DFT results

| Crystal | Space group | Functional | Average volume per atom [Å3/atom] | measured |
|---|---|---|---|---|
| Ta$_5$W$_4$ | I4/mmm, #139 | r²SCAN | 17 | - |
| BaAu$_3$Ge | I4mm, #107 | r²SCAN | 23 | - |
| CaHg$_{15}$Be$_{16}$Te$_{32}$ | I$\bar{4}$, #82 | HSEsol | 27 | - |
| Mg$_{16}$ZrSn$_{15}$O$_{48}$ | R3, #146 | r2SCANh | 11 | - |
| ZnBeGe2N4 | Pc | r2SCAN+rVV10 | 10 | - |
| MoSi2-type Hf2Cu | I4/mmm | r²SCAN | 18 | volume 18.64 Å³/atom (diffraction) |
| Y3ZnGa2 | Cmcm | r²SCAN | 24 | - |
| Ba$_4$Ti$_3$O$_{10}$ | Fmm2, #42 | HSE | 14 | - |